Simulation summary

At the PBEsol level, holmium polonide (HoPo) (space group I4/mmm) (remark: doubtful) shows a lattice constant a of 4.500 Å and a longest distance from Ho to its first shell of neighbours of 3.182 Å.
According to r2SCAN, Ti3CoNi2Si3 (space group P3m1) has a lattice constant a of 3.793 Å, a lattice constant c of 10.43 Å, a density of 5.167 g/cm³ and a mean distance to the nearest neighbour of 2.352 Å.
At the r2SCAN level, Pt4S (space group P-421c) (under 2.5 GPa pressure) shows a lattice constant a of 5.172 Å, a lattice constant c of 5.656 Å, a density of 17.84 g/cm³, a mean distance to the nearest neighbour of 2.332 Å, a shortest distance from S to its first shell of neighbours of 2.332 Å and a longest distance from S to its first shell of neighbours of 2.581 Å.
According to r2SCAN+D3(BJ), C18H12Br4 (space group P-1) (at 4 GPa) has a lattice constant a of 6.412 Å, a lattice constant b of 6.937 Å, a lattice constant c of 8.599 Å, a density of 2.589 g/cm³, a mean distance to the nearest neighbour of 1.230 Å and a shortest distance from C to its first shell of neighbours of 1.076 Å.
As measured, Sr2AlNbO6 (Fm-3m) has a = 7.786 Å (experimental cell edge). At the HSE06 level, double perovskite strontium aluminum niobate shows a lattice constant a of 5.496 Å, a lattice constant c of 7.773 Å, a density of 5.532 g/cm³ and a mean distance to the nearest neighbour of 2.087 Å.
Experimentally, unstrained VB2 (AlB2 type, P6/mmm) has a = 3.001, c = 3.061 Å and a density of 5.1 g/cm³ (X-ray density). At the r2SCAN level, AlB2-type vanadium diboride (space group P6/mmm) ((0001) plane strained biaxially by -0.8%) shows a lattice constant a of 2.963 Å, a lattice constant c of 3.030 Å, a density of 5.230 g/cm³, a mean distance to the nearest neighbour of 1.902 Å, a shortest distance from B to its first shell of neighbours of 1.711 Å and a longest distance from B to its first shell of neighbours of 1.711 Å.
According to r2SCAN, CrIr3Ru2 (space group Amm2) (-1.5% uniaxial strain along [010]) has a lattice constant a of 4.292 Å, a lattice constant b of 2.664 Å, a lattice constant c of 14.11 Å, a density of 17.11 g/cm³, a mean distance to the nearest neighbour of 2.633 Å and a shortest distance from Ru to its first shell of neighbours of 2.616 Å.
In experiments on Mg2V2O7 (P21/c), a = 6.599, b = 8.406, c = 9.472 Å (diffraction, on the paper's own axes). In experiments on unstrained Mg2V2O7 (triclinic, P-1), the density is 3.1 g/cm³ (observed density). At the HSE06 level, α-magnesium pyrovanadate (space group P21/c) (-2% axial strain in the [010] direction) shows a lattice constant a of 6.646 Å, a lattice constant b of 8.223 Å, a lattice constant c of 9.539 Å, a density of 3.406 g/cm³, a mean distance to the nearest neighbour of 1.742 Å and a shortest distance from Mg to its first shell of neighbours of 1.999 Å.
At the r2SCAN level, CSi7 (space group P-4m2) (-3% uniaxial strain along [110]) shows a lattice constant a of 3.610 Å, a lattice constant c of 10.51 Å, a density of 2.531 g/cm³, a mean distance to the nearest neighbour of 2.206 Å, a shortest distance from C to its first shell of neighbours of 2.061 Å and a longest distance from C to its first shell of neighbours of 2.061 Å.
According to PBEsol, Fe2Pd3Ni3 (space group Pmmm) (-3% biaxial strain in the (001) plane) has a lattice constant a of 3.525 Å, a lattice constant b of 3.596 Å, a lattice constant c of 7.599 Å, a density of 10.46 g/cm³, a mean distance to the nearest neighbour of 2.518 Å and a shortest distance from Fe to its first shell of neighbours of 2.518 Å.
At the r2SCAN level, Cd6S2Se3Te (space group Pm) (+0.8% uniaxial strain along [001]) shows a lattice constant a of 7.470 Å, a lattice constant b of 4.325 Å, a lattice constant c of 10.68 Å, a density of 5.308 g/cm³, a mean distance to the nearest neighbour of 2.614 Å and a shortest distance from Te to its first shell of neighbours of 2.784 Å.
At the PBEsol level, Fe2Ir4GaAl (space group P4/mmm) shows a lattice constant a of 4.229 Å, a lattice constant c of 5.986 Å, a density of 15.16 g/cm³ and a mean distance to the nearest neighbour of 2.588 Å.